First-principles data

| Formula | Symmetry | System | Method | Remark | Result | experiment |
|---|---|---|---|---|---|---|
| Ni₂Na₃O₆ | #12 | neutral point defect V_O | r2SCAN with the RPA's correction | - | RPA-corrected E_f(V_O) 0.96 eV | - |
| Bi₆Pb₃Ca₃Te₁₆ | #12 | - | r2SCAN+rVV10 | - | heat of formation -0.60 eV per atom | - |
| Ba10O(PO4)6 | P-6 | - | hybrid DFT (HSE06) | - | calculated electronic band gap 3.82 eV | - |
| VTaO₅ | #62 | - | r2SCANh | - | calculated minimum vertical gap between the valence and conduction bands 3.43 eV; mass per unit volume 4.54 g/cm³; formation energy ΔEcp relative to the most competing phases -40 meV per atom | - |
| Sc₄Cs₂O₇ | #14 | - | r2SCAN+rVV10 | - | calculated minimum vertical gap between the valence and conduction bands 4.62 eV | - |
| TaGa3 | P6/mmm | - | DFT (r2SCAN) | - | V/N 15.9 A^3/atom | TaGa3 (I4/mmm): volume 16.05 Å³/atom (diffraction) |
| MnP-type PdSi | Pnma | - | DFT (r2SCAN) | - | G-modulus 67 GPa; E-modulus 178 GPa | - |
| Ta₇ErO₁₉ | #188 | - | DFT (r2SCAN) | 4f moments left out | magnetization M 0.00 μB/atom | - |
| HfScO₃F(100) surface | #14 | - | r2SCAN+rVV10 | - | surface energy γ 1.01 J m⁻² | - |
| Co₂Fe₃Th | #191 | - | DFT (r2SCAN) | - | V/N 15.1 A^3/atom | - |
| aluminium tantalate (AlTaO₄) | #86 | - | DFT (r2SCAN) | - | mass per unit volume 5.88 g/cm³; formation energy ΔEcp relative to the most competing phases 160 meV per atom; cohesive energy Ec 6.87 eV per atom | AlTaO4 (alumotantite, Pbcn): density 7.47 g/cm³ |
| HgBe₇Po₈ | #5 | - | DFT (r2SCAN) | - | mass per unit volume 7.52 g/cm³; formation energy ΔEcp relative to the most competing phases 19 meV per atom; cohesive energy Ec 2.88 eV per atom | - |
| PtBa₂O₃ | #71 | - | hybrid DFT (HSE06) | - | calculated minimum vertical gap between the valence and conduction bands 1.87 eV; calculated Eg (with SOC) 1.71 eV; mass per unit volume 8.19 g/cm³; formation energy ΔEcp relative to the most competing phases -42 meV per atom | - |
| WEr₄N₄ | #87 | - | DFT (r2SCAN) | 4f levels left out | calculated electronic band gap 0.00 eV | - |
| Cu₃SbTe₄(111) surface | #121 | - | r2SCAN+rVV10 | - | surface energy γ 0.44 J m⁻² | - |
| PdFeTi₂(111) surface | #225 | - | DFT (r2SCAN) | - | electron work function 3.78 eV | - |